First-principles data

crystal & symmetry & case & lab value & method & remark & result \\
\hline
C$_{8}$H$_{6}$Se$_{2}$ & P2$_{1}$/c & fixed C$_{8}$H$_{6}$S$_{2}$ cell & - & MACE-MPA-0+D3(BJ) (machine-learned potential) & without LO-TO splitting & highest zone-center phonon 3156 cm⁻¹ \\
Ti$_{6}$CuP$_{2}$ & P$\bar{6}$2m & - & - & PET-MAD-S 1.6 (machine-learned potential) & - & shear modulus (Hill average) 80.17 GPa; Young's modulus (Hill average) 203.5 GPa; elastic constant C11 264.5 GPa; elastic constant C12 93.16 GPa; elastic constant C13 106.9 GPa; elastic constant C33 190.8 GPa \\
rhombohedral potassium metaniobate & R3m & (11$\bar{2}$0) plane strained biaxially by -1.5% & unstrained KNbO3 (P4mm): volume 12.98 Å³/atom (diffraction) & PET-OMAD-S (machine-learned potential) & - & volume 12.6 Å³ per atom \\
Ba$_{3}$Sr$_{3}$Ir$_{3}$Al$_{2}$Ga & Cm & +1.6% axial strain along [010] at fixed cross-section & - & HSE06 & - & density of states within about 0.4 eV of the Fermi level 0.670 states/eV per atom; energy relative to the unstrained cell 1.805 meV/atom; uniaxial stress, positive in tension 0.967 GPa \\
ZrMoSn$_{2}$S$_{8}$ & C2/m & - & - & PBEsol+DMFT & - & largest lasting moment of a d shell in the paramagnet 1.153 μB; largest instantaneous moment of a d shell 2.032 μB \\
MnFePd3Ni3 & C2/m & - & - & SevenNet-0 (machine-learned potential) & without LO-TO splitting & highest zone-center phonon 253 cm⁻¹ \\
HfMnPt$_{2}$ & P4/mmm & - & - & MS2 & doubtful: it includes the strain energy of another functional's geometry & formation energy -0.82 eV per atom \\
W$_{2}$MoCo & R$\bar{3}$m & - & - & EAM (force field) & - & bulk modulus 169 GPa \\
MnFeGe$_{2}$ & P4/mmm & - & - & MACE-MPA-0 (machine-learned potential) & - & volume 12.1 Å³ per atom \\
C$_{4}$H$_{12}$CuN$_{2}$O$_{4}$ & P2$_{1}$/c & - & - & r2SCAN+D3(BJ) & - & largest spin moment on one atom 0.648 μB \\
TiMoCo & P3m1 & fixed WMoCo cell & - & PBEsol & - & magnetic moment 0.22 μB per atom \\
CuMoO$_{4}$ (cupric molybdate) & C2/c & - & - & LDA & - & density of states within about 0.4 eV of the Fermi level 0.560 states/eV per atom; spin polarisation near the Fermi level -23.94 %; largest spin moment on one atom 0.388 μB \\
Al4NAs3 & Amm2 & - & - & PET-MAD-S 1.6 (machine-learned potential) & - & volume 19.2 Å³ per atom \\
Pb$_{2}$H$_{4}$O$_{2}$SSe & Pc & - & - & r2SCAN+rVV10 & - & electron effective mass 0.65 electron masses \\
CuHf & Pm-3m & - & - & SevenNet-l3i5 (machine-learned potential) & - & volume 16.9 Å³ per atom \\
URh2Si2 & I4/mmm & +3.6% biaxial strain in the (110) plane & - & HSEsol & - & magnetic moment 0.00 μB per atom \\
Ta$_{3}$Ir$_{3}$Ge$_{2}$Si & P$\bar{6}$2m & - & - & r2SCAN-L & doubtful: it includes the strain energy of another functional's geometry & formation energy -0.42 eV per atom \\
Ti8Rh & I4/mmm & - & - & rVV10 & - & density of states within about 0.2 eV of the Fermi level 1.830 states/eV per atom \\
PdAu2 & C2/m & -3.6% uniaxial strain along [010] & - & HSE06 & - & computed band gap 0.00 eV \\
SiO2 & P1 & -1% uniaxial strain along [100] & unstrained SiO2 (P1): volume 14.74 Å³/atom (diffraction) & PBEsol & doubtful: it relaxed to a cell whose proportions differ from the given one's by over 8% & volume 17.1 Å³ per atom \\
gamma-MoC & P-6m2 & -2% uniaxial strain along [1-100] & unstrained MoC (phase not stated): band gap 0 eV (a metal, no gap) & LDA & - & computed band gap 0.00 eV \\
RbAuH2S2 & Pm & - & - & PET-OMAD-S (machine-learned potential) & - & volume 21.1 Å³ per atom \\
AgNi$_{2}$VS$_{4}$ & P$\bar{4}$2m & (001) biaxial strain, ε$_{∥}$ = +2%, ε$_{⊥}$ = 0 & - & v2-sregTM & - & magnetic moment 0.24 μB per atom \\
VCrO$_{2}$ & R$\bar{3}$m & - & - & r2SCAN & not the ground state; doubtful: it relaxed to a cell whose proportions differ from the given one's by over 8% & formation energy -1.94 eV per atom \\
Cd3Zn2SSe4 & R3m & - & - & r2SCAN & - & formation energy -0.78 eV per atom \\
Mg$_{3}$IrAu$_{2}$ & P4/mmm & - & - & PET-OMat-S (machine-learned potential) & - & bulk modulus 94 GPa \\
Cr$_{3}$Co & Pm$\bar{3}$n & +1.6% axial strain along [001] at fixed cross-section & - & HSEsol & - & magnetic moment 0.74 μB per atom \\
ordered Ta$_{1.5}$Nb$_{0.5}$Mo & I4/mmm & ordered, space group I4/mmm, 56% unlike pairs & - & optB88-vdW & - & density of states within about 0.4 eV of the Fermi level 1.004 states/eV per atom \\
IrCu$_{2}$Al$_{4}$ & Cmmm & - & - & r2SCAN & - & lattice constant a 6.084 Å; lattice constant b 8.087 Å; lattice constant c 4.078 Å; density 7.073 g/cm³; mean distance to the nearest neighbour 2.527 Å \\
Al4SnGeTe2 & I-4 & +2.4% uniaxial strain along [110], other dimensions held & - & MACE-MPA-0 (machine-learned potential) & - & energy relative to the unstrained cell 3.940 meV/atom; uniaxial stress, positive in tension 1.774 GPa \\
Sn$_{3}$ZrS$_{3}$Se$_{5}$ & P3m1 & - & - & v2-sregTM & - & hole mass (harmonic mean over directions) 0.705 m_e \\
CdGePAs & P1 & - & - & HSE06 & - & energy relative to the Cc order 2.867 meV/atom \\